compound & space group & system & theory & calculated Eg [eV] & experimental value \\
\hline
Mg2Y & I41/amd & - & r2SCAN+D3(BJ)-ATM+SOC & 0.00 & - \\
orthorhombic RuCo2Ni2Al5 intermetallic & Amm2 & (010) slab, 6.0 Å thin film & vdW-DF2 & 0.00 & - \\
cubic VMo intermetallic & Fd-3m & (110) slab, 12.9 Å thin film & HSE06 & 0.00 & - \\
(110)-oriented tetragonal ordered W0.625Mo0.375 surface & P4/mmm & 8.9 Å thin film & r2SCAN+SOC & 0.00 & - \\
(100)-oriented tetragonal uranium copper antimonide UCuSb2 surface & P4/nmm & 12.9 Å thin film & PBEsol & 0.00 & - \\
(11-20)-oriented rhombohedral cesium zinc arsenide Cs4ZnAs2 surface & R-3m & 6.2 Å thin film & PBEsol & 0.60 & - \\
(010)-oriented monoclinic barium rhodium silicide BaRh2Si2 surface & P2_1/c & 6.6 Å thin film & PBEsol & 0.00 & - \\
triclinic Ir4Rh6NiPt3 intermetallic & P1 & - & HISS & 0.00 & - \\
orthorhombic silver mercury aluminum sulfide AgHg2AlS4 & Ama2 & - & r2SCAN+D3(BJ) & 0.67 & - \\
(100)-oriented tetragonal Ba2YO3F surface & P4/nmm & 4.3 Å thin film & HSE12s & 3.83 & - \\
hexagonal Y6PdBi2 intermetallic & P-62m & (10-10) slab, 14.5 Å thin film & HSE12s & 0.00 & - \\
cubic CsBH4 & F-43m & - & HSE06 & 6.92 & - \\
monoclinic calcium vanadium oxide Ca3V2O8 & C2/m & - & RS-DDH & 5.84 & Ca3V2O8 (R3c): band gap 3.55 eV (powder, UV-vis diffuse reflectance) \\
hexagonal Hf3Au2CuAl3 intermetallic & P-62m & (10-10) slab, 11.6 Å thin film & HISS & 0.00 & - \\
tetragonal Rh8Ni intermetallic & I4/mmm & (110) slab, 11.3 Å thin film & r2SCAN & 0.00 & - \\
orthorhombic MoW3Cr2Pd2N2 & Fmmm & - & OFR2 & 0.00 & - \\
MgHfPtZn & F-43m & (110) surface, 6.8 Å film & HSE06 & 0.00 & - \\
Cs2NiBr5 & I4mm & (100) surface, 15.0 Å film & vdW-DF-C09 & 0.35 & - \\
Mg2Si & Fm-3m & (311) surface, 22.9 Å film & HSE06 & 0.44 & bulk Mg2Si (Fm-3m): band gap 0.77 eV (extrapolated to 0 K) \\
monoclinic AcHO2 & P2_1 & - & HISS & 5.72 & - \\
(11-20)-oriented hexagonal yttrium copper silicide YCuSi surface & P-6m2 & 16.3 Å thin film & HSE06 & 0.00 & - \\
ScRhAu2 & I-4m2 & (100) surface, 8.1 Å film & SG4 & 0.00 & - \\
Ca2LaCu & P4mm & - & HSE06 & 0.00 & - \\
(001)-oriented tetragonal zinc antimonide ZnSb2 surface & P4_32_12 & 10.5 Å thin film & HSE12s & 1.29 & - \\
MgPbF6 & R-3 & (11-20) surface, 13.3 Å film & HSE12 & 5.27 & - \\
Ta8Au & C2/m & - & HSE06 & 0.00 & - \\
SnZnS2 & Cm & - & GW (G₀W₀@PBE) & 2.38 & - \\
(100)-oriented tetragonal CaPtGeSi2 surface & I4mm & 6.4 Å thin film & HSE06 & 0.00 & - \\
trigonal calcium yttrium telluride CaY2Te3 & P-3m1 & - & HSE06 & 0.00 & - \\
tetragonal Rb2TiCl4Br2 & I4/mmm & - & HISS & 3.66 & - \\
triclinic Ti5Mo intermetallic & P-1 & (001) slab, 6.6 Å thin film & PBEsol & 0.00 & - \\
orthorhombic CoPt2Ni intermetallic & Pmm2 & - & r2SCAN & 0.00 & - \\